Calculated properties

## Zr₃OsGa₅ (P-62m, hexagonal)
PBEsol results
atomic volume: 17.1 Å³ per atom

## Ca₃LaPd₄N₄ (P4/mmm, tetragonal)
r²SCAN+rVV10 results
atomic volume: 16.5 Å³ per atom

## potassium iododichloride (KICl₂) (R-3m, rhombohedral)
r2SCAN results
atomic volume: 32.6 Å³ per atom
lab value: KICl2 (P21/c): volume 33.47 Å³/atom (diffraction)

## Dy₂MgO₂Cl₄ (P-3m1, trigonal)
r²SCAN+rVV10 results
atomic volume: 20.3 Å³ per atom